We ran LDA on LiIrIn₂ in #225 and found that its volume is 16 Å³ per atom. In the lab, LiIrIn2 (Fm-3m) shows a volume of 16.88 Å³/atom (diffraction).

We ran r²SCAN on yuanjiangite (AuSn) (at p = 6 GPa) and found that its resistivity from phonons at 300 K (in the basal plane) is 9.943 μΩ cm, its resistivity from phonons at 300 K (along c) is 13.12 μΩ cm, its electron-phonon coupling constant λ is 0.499 and its electrons' mean free path at 300 K is 10.51 nm. Experimentally, AuSn (nickel arsenide structure, P63/mmc) at ambient pressure has a resistivity of 10 μΩ cm (298 K, approximate). Experimentally, AuSn (P63/mmc) at ambient pressure has a resistivity of 8 μΩ cm (298 K).

When Nb₃In in #223 is calculated with r²SCAN, the volume is 19 Å³ per atom. In experiments on it, the volume is 18.64 Å³/atom (diffraction).

We ran LDA on GaInAs₂ in #115 and found that its volume is 25 Å³ per atom.

When Mo2CSi in Pmm2 is calculated with MACE-MPA-0 (machine-learned potential) (remark: doubtful: it relaxed to a cell whose proportions differ from the given one's by over 8%; without LO-TO splitting), the top optical phonon is 422 cm⁻¹.

When NaZnGe in #129 is calculated with PET-OMat-S (machine-learned potential), the lowest optical phonon at the zone centre (negative if imaginary) is 76.28 cm⁻¹.

We ran PET-OMat-S (machine-learned potential) on cubic cadmium(II) telluride and found that its volume is 36 Å³ per atom. In the lab, CdTe (F-43m) shows a volume of 34.01 Å³/atom (diffraction).

We ran GGA-PBEsol on InAlN₂ in #160 ((0001) plane strained biaxially by +1.5%) and found that its elastic constant C13 is 80.14 GPa, its elastic constant C33 is 320.3 GPa, its elastic constant C44 is 63.52 GPa, its energy relative to the unstrained cell is 5.809 meV/atom, its mean in-plane stress, positive in tension is 4.769 GPa and its Poisson's ratio (Hill average) is 0.285.

When HfTaN₂ in #187 is calculated with GGA-PBEsol (remark: without LO-TO splitting), the top optical phonon is 660 cm⁻¹.

We ran GGA-PBEsol on trigonal strontium digermanide (remark: doubtful: differences from other cells or methods may come from unequal k-meshes, smearings or other settings) and found that its mean linear thermal expansion coefficient at 300 K is 14.29 10⁻⁶/K, its thermal expansion coefficient across the c axis at 300 K is 11.22 10⁻⁶/K, its thermal expansion coefficient along the c axis at 300 K is 20.44 10⁻⁶/K and its mean Grüneisen parameter at 300 K is 1.330.

We ran GGA-PBEsol on Mo₂TaWN₂ in #99 and found that its density of states within about 0.2 eV of the Fermi level is 0.347 states/eV per atom, its shear modulus (Hill average) is 167.3 GPa, its Young's modulus (Hill average) is 430.8 GPa, its elastic constant C11 is 563.3 GPa, its elastic constant C12 is 270.9 GPa and its elastic constant C13 is 211.0 GPa.

We ran r²SCAN on Ti2CS in P63/mmc and found that its volume is 12 Å³ per atom. Experimentally, Ti2CS (P63/mmc) has a volume of 12.49 Å³/atom (diffraction).

We ran SevenNet-l3i5 (machine-learned potential) on zinc-blende aluminium arsenide in #216 (under uniaxial strain of -3% in the [110] direction) and found that its volume is 23 Å³ per atom. In the lab, unstrained AlAs (F-43m) shows a volume of 22.67 Å³/atom (diffraction).

We ran PET-OMat-S (machine-learned potential) on frankdicksonite (barium difluoride) ((111) plane strained biaxially by -2%) and found that its volume is 20 Å³ per atom. In experiments on unstrained BaF2 (Fm-3m), the volume is 19.86 Å³/atom (diffraction).

We ran HSE06@PBE on GaBP₂ in #156 ((0001) plane strained biaxially by +2.4%) and found that its computed smallest direct gap is 1.572 eV.

When AlCu₃ in #187 is calculated with GGA-PBE, the energy of formation is -0.1 eV per atom. In experiments on AlCu3 (phase not stated), the formation enthalpy is -16.8 kcal/mol (298 K).